Calculated properties

Ni0.5Mg0.5MoO4 [P2/c, No. 13], randomly mixed alloy / r²SCAN+U / cell volume per atom 10.8 A^3/atom
CuAl0.367Sc0.633O2 [R-3m], random alloy / r2SCAN / cell volume per atom 11.6 A^3/atom
Sr3Fe3Nb0.4Sb0.6Si2O14 [P321, No. 150], randomly mixed alloy / r²SCAN+U / cell volume per atom 13.4 A^3/atom
TlThTe2Br [P21/m, No. 11] / r²SCAN+rVV10 / cell volume per atom 38.8 A^3/atom
calcite-type scandium borate [R-3c, No. 167] / r2SCAN / cell volume per atom 10.0 A^3/atom; vs experimental value: volume = 9.93 Å³/atom (diffraction)
YbAgSi [P-62m] / r2SCAN / cell volume per atom 19.8 A^3/atom; vs experimental value: volume = 19.04 Å³/atom (diffraction)
Dy2S2IBr [Pmm2, No. 25] / r²SCAN+rVV10 / cell volume per atom 31.3 A^3/atom
Ga0.25Fe0.75N [F-43m, No. 216], randomly mixed alloy / r2SCAN / cell volume per atom 11.2 A^3/atom
Sr2LaTa3O11 [Immm, No. 71] / r2SCAN / cell volume per atom 14.3 A^3/atom; vs experimental value: volume = 13.71 Å³/atom (diffraction)
UO2Cl [Cmcm, No. 63] / r²SCAN+rVV10 / cell volume per atom 19.1 A^3/atom
C13H12Cl2N4OPb [P-1, No. 2] / r²SCAN+rVV10 / cell volume per atom 10.8 A^3/atom
CaMo0.25Fe0.75O3 [Pnma, No. 62], randomly mixed alloy / r²SCAN+U / cell volume per atom 11.3 A^3/atom
NiCu7 [Fm-3m, No. 225] / r2SCAN / cell volume per atom 11.3 A^3/atom
Cu2InAlTe4 [I-4] / r²SCAN+rVV10 / cell volume per atom 28.4 A^3/atom
Ba2Au3 [Cmcm] / r2SCAN / cell volume per atom 30.9 A^3/atom
MgIr2O6 [P42/mnm, No. 136] / r2SCAN / cell volume per atom 10.5 A^3/atom
Cu3AsSSe3 [I-42m], random alloy / r2SCAN / cell volume per atom 20.6 A^3/atom
MgSi0.625Ge0.375P2 [I-42d, No. 122], randomly mixed alloy / r2SCAN / cell volume per atom 21.3 A^3/atom
SrTa4O11 [P6322, No. 182] / r2SCAN / cell volume per atom 13.1 A^3/atom; vs experimental value: volume = 13.05 Å³/atom (295 K, diffraction)
CuGa0.125B0.875Se2 [I-42d, No. 122], randomly mixed alloy / r2SCAN / cell volume per atom 17.5 A^3/atom
YV0.25As0.75O4 [I41/amd, No. 141], randomly mixed alloy / r2SCAN / cell volume per atom 13.2 A^3/atom
V2S9 [C2/c, No. 15] / r²SCAN+rVV10 / cell volume per atom 21.0 A^3/atom
Hf0.9Zr0.1Se3 [P21/m, No. 11], randomly mixed alloy / r²SCAN+rVV10 / cell volume per atom 23.7 A^3/atom
potassium chromate(VI) [Pnma, No. 62] / r2SCAN / cell volume per atom 16.5 A^3/atom; vs experimental value: volume = 16.84 Å³/atom (diffraction)